Computed values

## TaTi$_2$Mo$_5$ (I4/mmm, #139)
DFT-HSE06 results
calculated electronic band gap: 0.0 eV

## ZrSiC$_2$ (P3m1, #156)
DFT-PBEsol results
calculated smallest direct gap: 0.849 eV

## HfTiSi (P-62m)
DFT-r2SCAN results
volume per atom: 17 Å^3/atom

## TiAl$_2$Si (Cmcm, #63)
DFT-PBEsol results
ΔH$_f$: -0.3 eV/atom

## InGeSbTe$_3$ (P3m1, #156)
SevenNet-0 (machine-learned potential) results
C44: 25.14 GPa
Voigt-Reuss-Hill Poisson ratio ν$_{VRH}$: 0.280
longitudinal sound speed in the polycrystalline material: 2.953 km s⁻¹
polycrystalline transverse sound velocity: 1.633 km s⁻¹
Debye temperature from elastic constants: 171.3 K

## CsBe$_4$P$_3$ (P4/mmm, #123)
DFT-PBEsol results
volume per atom: 17 Å^3/atom

## Rh (elemental rhodium) (P6$_3$/mmc, #194)
HSE03 results
density of states within about 0.2 eV of the Fermi energy: 1.194 states/eV per atom
avg. Fermi velocity v$_F$: 4.421 10⁵ m/s

## MgTaVO$_2$F$_8$ (Cm, #8)
PET-OMat-S+D3(BJ) (machine-learned potential) results
volume per atom: 15 Å^3/atom

## Ba$_4$SeTe$_3$ (Pmmm, #47)
HISS+SOC results
calculated smallest direct gap: 2.321 eV

## ScInS3 (Cmc21)
rVV10 results
ΔH$_f$: -1.3 eV/atom

## NaLi$_3$Cl$_2$I$_2$ (C2, #5)
DFT-PBEsol results
average high-frequency dielectric constant: 2.896
isotropically averaged refractive index n(λ → ∞): 1.702

## SrPtO$_3$ (Cmcm, #63)
DFT (LDA) results
B$_0$: 178 GPa

## Zn$_5$S$_2$SeTe$_2$ (R3m, #160)
DFT-PBEsol results
m$_e$*: 0.10 m0

## Mg2Hg5S7 (R3m), +3% shear strain between [0001] and [1-100]
DFT-HSE06 results
lowest Γ-point phonon frequency excluding acoustic modes (imaginary reported as negative): 17.13 1/cm

## IrSe$_2$ (iridium(IV) selenide) (P4$_2$/mnm, #136)
PET-MAD-S 1.6 (machine-learned potential) results
volume per atom: 20 Å^3/atom
measured: IrSe2 (Pnma): volume 19.35 Å³/atom (diffraction)

## Sc$_2$Se$_2$Te (Immm, #71)
DFT-PBEsol results
orientationally averaged effective hole mass (harmonic average): 0.212 m0
Hill shear modulus: 29.98 GPa
Young's modulus (Voigt–Reuss–Hill average): 73.65 GPa
Voigt-Reuss-Hill Poisson ratio ν$_{VRH}$: 0.228
longitudinal sound speed in the polycrystalline material: 4.198 km s⁻¹

## CaZrF6 (Cmme)
DFT-PBEsol results
remark: without LO-TO splitting
highest phonon wavenumber at q = 0 (without LO–TO splitting): 585 1/cm
measured: CaZrF6 (Fm-3m): highest zone-centre phonon 637 cm⁻¹ (powder, 295 K, micro-Raman)

## BaB$_2$HfO$_6$ (R$\bar{3}$, #148)
DFT-r2SCAN results
static dielectric constant ε$_0$: 13

## Mg$_2$Co$_3$Ga (R$\bar{3}$m, #166)
DFT-PBEsol results
polycrystalline transverse sound velocity: 3.218 km s⁻¹
Debye temperature from elastic constants: 448.8 K

## zircon-type lutetium vanadate, at a pressure of 6 GPa
MS-PBEl results
volume per atom: 13 Å^3/atom
measured: LuVO4 (I41/amd) at ambient pressure: volume 12.80 Å³/atom (298 K, diffraction)

## Zr4Si2CN (P-3m1)
DFT-r2SCAN results
C33: 296.6 GPa
C44: 127.0 GPa
Voigt-Reuss-Hill Poisson ratio ν$_{VRH}$: 0.254
longitudinal sound speed in the polycrystalline material: 7.105 km s⁻¹
polycrystalline transverse sound velocity: 4.083 km s⁻¹
Debye temperature from elastic constants: 537.6 K

## Ba$_2$LuZrO$_6$ (C2/m, #12)
MACE-MPA-0 (machine-learned potential) results
volume per atom: 16 Å^3/atom

## trigonal ordered CdS0.25Se0.25Te0.5 (P3m1)
DFT-r2SCAN results
remark: without LO-TO splitting
highest phonon wavenumber at q = 0 (without LO–TO splitting): 268 1/cm

## Rb$_3$Ag$_3$Sb$_2$ (R$\bar{3}$m, #166)
DFT-r2SCAN results
static dielectric constant ε$_0$: 11